Computed values

According to PBE+D3(BJ), iridium diselenide (IrSe2) [#164] has a D(E_F) of 0.602 states/eV per atom and a Fermi-surface average of v_F of 4.509 10⁵ m/s. According to PBE, ordered Hf0.8Zr0.2C [#139] ((001)-plane biaxial strain: +1.5%) has a lattice strain Δd/d_0 of the (001) planes of -0.580 %. At the PBE level, ordered CoSi0.5Ge0.5 [#26] (under uniaxial strain of +1.6% in the [100] direction) shows a maximum distance from Ge to its first-shell neighbors of 2.689 Å and an average transverse strain of -0.515 %. At the r²SCAN+rVV10 level, Ni2P2S3Se3 [#146] (remark: doubtful) shows a directional harmonic mean hole mass ⟨1/m_h*⟩⁻¹ of 1.133 m_e. According to rSCAN, VPtSi [#216] (same cell size and shape as VCoSi) has a net magnetization of 0.32 μ_B/atom. According to PBE, Ga4Al3N3As4 [#160] has a calculated electronic band gap of 0.00 eV. At the LDA level, NbW4 [C2/m] shows an enthalpy of formation of -0.06 eV per atom. According to PBE, Sr2AlBiO6 [#225] has a cell volume per atom of 13.0 Å³/atom. According to PBEsol, MnRuCo2Pb2 [#164] has a net magnetization of 0.92 μ_B/atom. At the PBEsol level, Ag3Cu5O4 [#8] ((001)-plane biaxial strain: -1.5%) (remark: doubtful: the gap is so narrow that the bands may be inverted) shows an electron effective mass m* of 0.70 m_e. At the r2SCAN level, SnSi4C3Ge2 [P3m1] shows a near-Fermi-level density of states (DOS, window half-width ≈ 0.2 eV) of 0.169 states/eV per atom. According to r2SCAN, Mo2Ti2Si3Ge [Pm] (remark: doubtful: it includes the strain energy of another functional's geometry) has an enthalpy of formation of -0.29 eV per atom. At the MACE-MPA-0 (machine-learned potential) level, In4Al2N3As3 [#25] ((001)-plane biaxial strain: -2%) (remark: doubtful: it relaxed to a cell whose proportions differ from the given one's by over 8%) shows an elastic strain energy of 2.627 meV per atom and a mean in-plane stress σ_∥ (positive = tensile) of -1.125 GPa. According to PET-OMAD-S (machine-learned potential), zirconium diarsenide (ZrAs2) [#62] ((100)-plane biaxial strain: +3%) has an elastic strain energy of 21.92 meV per atom and a mean in-plane stress σ_∥ (positive = tensile) of 6.031 GPa. According to AM05, SnSiGe2 [R-3m] (+2.25% biaxial strain in the (0001) plane, other dimensions held) has a near-Fermi-level density of states (DOS, window half-width ≈ 0.2 eV) of 0.158 states/eV per atom. At the PBE level, W2ReO9 [#65] (under uniaxial strain of +1.5% in the [100] direction) (remark: doubtful) shows a distance from rhenium to the closest atom in its first coordination shell of 1.894 Å. At the MACE-MPA-0 (machine-learned potential) level, LuAlHfO5 [#38] (at 6 GPa) shows a cell volume per atom of 12.8 Å³/atom. According to r2SCAN, HfTi3N2 [Pmn21] (+2.4% biaxial strain in the (001) plane, other dimensions held) has an average distance from each atom to its closest neighbor of 2.135 Å, a distance from titanium to the closest atom in its first coordination shell of 2.103 Å and a maximum distance from Ti to its first-shell neighbors of 2.147 Å. At the LDA level, K2ZnZrO4 [#216] shows an enthalpy of formation of -2.15 eV per atom. When unstrained Si3N4 (P31c) is measured, the volume is 10.49 Å³/atom (diffraction). According to PET-MAD-S 1.6 (machine-learned potential), α-silicon nitride (under uniaxial strain of -1% in the [0001] direction) has a cell volume per atom of 10.4 Å³/atom. According to r2SCAN, ordered CdS0.5Te0.5 [#123] has a calculated electronic band gap of 0.00 eV. At the r2SCAN level, ordered Hf0.5Zr0.5O2 [#7] shows a cell volume per atom of 11.7 Å³/atom. According to PBE+D3(BJ), ordered SnS1.75Se0.25 [#6] (under uniaxial strain of +1.5% in the [100] direction) has a calculated E_g (direct) of 0.923 eV. According to SevenNet-l3i5 (machine-learned potential), TaO2Cl [P4/mmm] has a cell volume per atom of 19.0 Å³/atom. Measurements on unstrained Cr2N (P-31m) find a band gap of 0 eV (metallic, no gap). According to PW91, hexagonal dichromium nitride ((0001)-plane biaxial strain: -0.75%) has a calculated electronic band gap of 0.00 eV. According to PBE, In2AlP2As [#44] has a directional harmonic mean hole mass ⟨1/m_h*⟩⁻¹ of 0.186 m_e. According to PW91, Cd3In2GeO8 [#8] (remark: doubtful: it includes the strain energy of another functional's geometry) has an enthalpy of formation of -1.31 eV per atom. When unstrained SnO2 (rutile, P42/mnm) is measured, the band gap is 3.7 eV (0 K). At the HSE06@PBE level, rutile SnO2 [P42/mnm] (+3.6% shear strain between [001] and [100]) shows a calculated E_g (direct) of 2.712 eV. According to PBE, ZrMoC2 [#166] (under uniaxial strain of -2.4% in the [0001] direction) has a calculated electronic band gap of 0.00 eV. At the PBEsol level, an ultrathin sheet of ordered SnS1.5Se0.5 (+6% uniaxial strain along the shortest lattice vector) shows an ionisation energy of 6.58 eV. According to PBE, Cd6SiGeO2 [#44] has a density of 6.798 g cm⁻³, an average distance from each atom to its closest neighbor of 2.462 Å, a lattice parameter a of 6.230 Å, a cell length b of 9.364 Å, a unit-cell parameter c of 6.760 Å and a mean bond length between the Cd site and its 2 nearest neighbours of 2.429 Å. According to PBE, lithium bismuthate (LiBiO3) [#167] ((0001)-plane biaxial strain: +1%) has a lattice parameter a of 5.507 Å, a unit-cell parameter c of 14.33 Å, a density of 6.988 g cm⁻³, an average distance from each atom to its closest neighbor of 1.988 Å, a distance from bismuth to the closest atom in its first coordination shell of 2.145 Å and a maximum distance from Bi to its first-shell neighbors of 2.145 Å.